Simulation summary

Mg4Cd2TeSe5 [P1, No. 1] (+2% strain applied along the [001] axis) was studied in r2SCAN, where its calculated direct band gap equals 2.191 eV. Within PET-MAD-S 1.6 (machine-learned potential), CuZr2 [C2/m, No. 12] (P = 5 GPa) is found to have a volume per atom of 18.5 Å³/atom. Measurements on CuZr2 (I4/mmm) at ambient pressure find a volume of 19.33 Å³/atom (diffraction). LiAl3As2Se2 [P-4m2, No. 115] was studied in HSE06, where its calculated VBM–CBM gap equals 2.64 eV. Cs2TaOBrF4 [I4mm] was studied in SevenNet-l3i5 (machine-learned potential), where its formation energy from the elements equals -2.85 eV/atom. Mn5As [Cmmm, No. 65] was studied in MACE-MPA-0 (machine-learned potential), where its lowest optical-branch frequency at the BZ center (negative for an imaginary mode) equals 95.58 cm^-1. Within HSE06, BaIrNiAs2 [I-4m2, No. 119] is found to have an electronic DOS in a window of about ±0.2 eV centered on the Fermi energy of 0.553 states/eV per atom. CdHg2ZnTe4 [I-4, No. 82] was studied in PBEsol, where its isotropic shear modulus μ (Hill approximation) equals 16.05 GPa, its polycrystalline Young's modulus (Hill) equals 42.90 GPa, its C11 equals 56.43 GPa, its C12 equals 37.11 GPa, its C13 equals 37.26 GPa and its C33 equals 56.68 GPa. Within HSE12s, Ru2Ni3Ag [P4/mmm, No. 123] is found to have an electronic DOS in a window of about ±0.2 eV centered on the Fermi energy of 0.705 states/eV per atom, an isotropic shear modulus μ (Hill approximation) of 87.32 GPa, a polycrystalline Young's modulus (Hill) of 229.5 GPa, a C11 of 330.8 GPa, a C12 of 159.7 GPa and a C13 of 156.7 GPa. Within r2SCAN, CrMn2Pt [P4/mmm, No. 123] (remark: doubtful: it relaxed to a cell whose proportions differ from the given one's by over 8%) is found to have a formation energy from the elements of -0.07 eV/atom. Within rVV10, tin(II) selenide (SnSe) [Fmm2, No. 42] (P = 2 GPa) is found to have a lattice parameter a of 6.023 Å, a b-axis length of 12.48 Å, a cell length c of 6.023 Å, a crystallographic density D_x of 5.802 g cm⁻³, a ⟨d_NN⟩ of 2.774 Å and a d_min(Se–first shell) of 2.774 Å. Measurements on SnSe (orthorhombic, Pnma) at ambient pressure find a density of 6.18 g/cm³. Within HSE06, Ba2RhVO6 [Fm-3m, No. 225] is found to have a calculated direct band gap of 1.871 eV, an isotropic shear modulus μ (Hill approximation) of 96.45 GPa, a polycrystalline Young's modulus (Hill) of 246.2 GPa, a C11 of 293.1 GPa, a C12 of 128.6 GPa and a C44 of 107.3 GPa. Li3GaI4 [I4/mmm, No. 139] was studied in LDA, where its C33 equals 55.98 GPa, its C44 equals 11.17 GPa, its ω_max(Γ) of the simulation cell equals 268.2 cm^-1, its Voigt-Reuss-Hill Poisson ratio ν_VRH equals 0.255, its polycrystalline longitudinal sound velocity equals 3.094 km s⁻¹ and its S-wave velocity of the polycrystalline material equals 1.774 km s⁻¹. Within r2SCAN, InMnVCl6 [P312] is found to have a lowest optical-branch frequency at the BZ center (negative for an imaginary mode) of -188.3 cm^-1. Within r2SCAN, Al2GeO5 [Cmcm, No. 63] is found to have an average electron effective mass of 0.45 m_e. Within WC, Ta2GaC MAX phase (+2.4% strain applied along the [1-100] axis) is found to have an electronic DOS in a window of about ±0.2 eV centered on the Fermi energy of 0.405 states/eV per atom. Within MACE-MPA-0 (machine-learned potential), ScGe2InSeS4 [Cm, No. 8] is found to have a volume per atom of 22.9 Å³/atom. LaRu2Si2B [P4/mmm, No. 123] (at the lattice parameters of LaRu2Al2B) was studied in HSE06, where its electronic DOS in a window of about ±0.2 eV centered on the Fermi energy equals 0.307 states/eV per atom. NaLi3Be2S4 [Cm, No. 8] (P = 8 GPa) was studied in HSE06, where its calculated direct band gap equals 5.173 eV. Within r2SCAN, Pb2SnSSe2 [Imm2, No. 44] (remark: doubtful: the gap is so narrow that the bands may be inverted) is found to have an average electron effective mass of 0.11 m_e. Hg2SSe [P6_3mc, No. 186] was studied in LDA (remark: doubtful: it includes the strain energy of another functional's geometry), where its formation energy from the elements equals -0.18 eV/atom. Ti2WAl [P4/mmm] was studied in r2SCAN, where its electronic DOS in a window of about ±0.4 eV centered on the Fermi energy equals 0.604 states/eV per atom. Ba4SrAu2S7O [Cm, No. 8] was studied in HSE06, where its calculated direct band gap equals 1.140 eV. Within HISS, Nb3In [Pm-3n, No. 223] (P = 3 GPa) (remark: doubtful: differences from other cells or methods may come from unequal k-meshes, smearings or other settings) is found to have an electronic DOS in a window of about ±0.2 eV centered on the Fermi energy of 1.175 states/eV per atom. Within HSE06, FeC2N2Se2 [C2/m, No. 12] (remark: not the ground state) is found to have a largest on-site spin moment of 3.452 μ_B.